| Crystal | Space group | Case | experiment | Functional | Atomic volume [Å3/atom] |
|---|---|---|---|---|---|
| Pt3CoGeSi3 | Pm | - | - | r2SCAN | 14 |
| GaInSc2Se6 | R3, #146 | - | - | PBE | 25 |
| ordered Mg0.5Zn0.5O | P3m1, #156 | -1.5% biaxial strain in the (0001) plane | - | LDA | 11 |
| AlNi | P-6m2, #187 | - | AlNi (Pm-3m): volume 11.96 Å³/atom (diffraction) | r2SCAN | 12 |
| GaCuSi | F-43m, #216 | - | - | PET-OMat-S (machine-learned potential) | 16 |
| AlNb3N4 | P-6m2, #187 | - | - | PBE | 11 |
| AuAg7InPb | Pm | - | - | PBEsol | 19 |
| Nb2CN | Imma | - | - | SevenNet-0 (machine-learned potential) | 11 |
| ordered Zr0.5Ti0.5O2 | P2/c, #13 | -1% biaxial strain in the (010) plane | - | r2SCAN | 13 |
| Co3Fe5B4 | Cm, #8 | -2.4% biaxial strain in the (010) plane | - | MACE-MPA-0 (machine-learned potential) | 9 |
| Ga2NBr | R3m, #160 | at 1 GPa | - | MACE-MPA-0 (machine-learned potential) | 21 |
| β-Si3N4 | P63/m | started as P63/m | volume 10.42 Å³/atom (diffraction) | BLYP | 11 |